When RuSi (P213) is measured, the band gap is 0.31 eV (activated resistivity). When FeSi-type RuSi in P213 is calculated with GW (G₀W₀@PBEsol) (remark: doubtful: the step to a band edge, which was taken from another method's bands, may not hold here), the computed band gap is 0.33 eV. We ran DFT-PBEsol on Al6 Co2 Rh1 Ru3 in Cmmm, no. 65 (under biaxial strain of +1.6% in the (001) plane) and found that its computed band gap is 0.00 eV. We ran DFT-PBE on Au1 Cu1 O2 in R-3m, no. 166 and found that its volume is 14.7 Å³ per atom. When Li2Pb in Fd-3m is calculated with DFT (LDA), the lowest optical phonon at the zone centre (negative if imaginary) is -78.86 cm⁻¹. When Si2 W1 in P6<sub>4</sub>22, no. 181 (lattice fixed to that of CrSi<sub>2</sub>) is calculated with DFT-PBE, the mean distance to the nearest neighbour is 2.470 Å and the mean distance from the W site to its 10 nearest neighbours is 2.522 Å. When ordered Mg<sub>0.25</sub>Hg<sub>0.75</sub>Se in Pm, no. 6 is calculated with SevenNet-0+D3(BJ) (machine-learned potential), the formation energy is -0.42 eV per atom. We ran DFT (LDA) on ordered SnS<sub>1.25</sub>Se<sub>0.75</sub> in Cm, no. 8 ((100) in-plane biaxial strain of -4.5%, no out-of-plane cell relaxation) and found that its energy relative to the unstrained cell is 34.64 meV/atom and its mean in-plane stress, positive in tension is -5.863 GPa. We ran DFT-r2SCAN on PbH2GeO4 in I-42d (at 6 GPa) and found that its computed band gap is 4.37 eV.